{"formula": "1T-TiSe2", "sg": "P-3m1", "case": "at 2 GPa", "experiment": "TiSe2 (P-3m1) at ambient pressure: volume 21.60 Å³/atom (diffraction)", "xc": "PBE+D3(BJ)", "volume [Å³/atom]": 19.7}
{"formula": "orthorhombic GeSi2C2Sn", "sg": "#44", "xc": "LDA", "volume [Å³/atom]": 14.6}
{"formula": "rhombohedral YLiPCl", "sg": "#160", "xc": "PET-MAD-S 1.6+D3(BJ) (machine-learned potential)", "volume [Å³/atom]": 21.7}
{"formula": "monoclinic Ti6CN5", "sg": "#10", "xc": "GFN1-xTB (tight binding)", "volume [Å³/atom]": 9.3}
{"formula": "rhombohedral Al3Ga4InSb8", "sg": "#160", "case": "-1.2% biaxial strain in the (10-10) plane", "xc": "PBEsol", "volume [Å³/atom]": 29.1}
{"formula": "monoclinic InNaI2O6", "sg": "#7", "case": "-1.5% biaxial strain in the (001) plane", "xc": "PBEsol", "volume [Å³/atom]": 21.1}
{"formula": "rhombohedral InSc4N5", "sg": "#166", "xc": "r2SCAN", "volume [Å³/atom]": 11.6}
{"formula": "monoclinic AlIn3B2N6", "sg": "#8", "case": "at 5 GPa", "xc": "PBEsol", "volume [Å³/atom]": 10.7}
{"formula": "wurtzite GaP", "sg": "P63mc", "experiment": "GaP (F-43m): volume 20.24 Å³/atom (diffraction)", "xc": "PET-MAD-S 1.6 (machine-learned potential)", "volume [Å³/atom]": 20.2}
{"formula": "tetragonal Co8Mo3Ti", "sg": "#115", "case": "+2% biaxial strain in the (001) plane", "xc": "EAM (force field)", "volume [Å³/atom]": 13.3}
{"formula": "V5CN4", "sg": "I4/m", "xc": "PBE", "volume [Å³/atom]": 8.8}
{"formula": "rhombohedral Cu3Pt2", "sg": "#166", "case": "-1% biaxial strain in the (11-20) plane", "xc": "PET-OMat-S (machine-learned potential)", "volume [Å³/atom]": 13.4}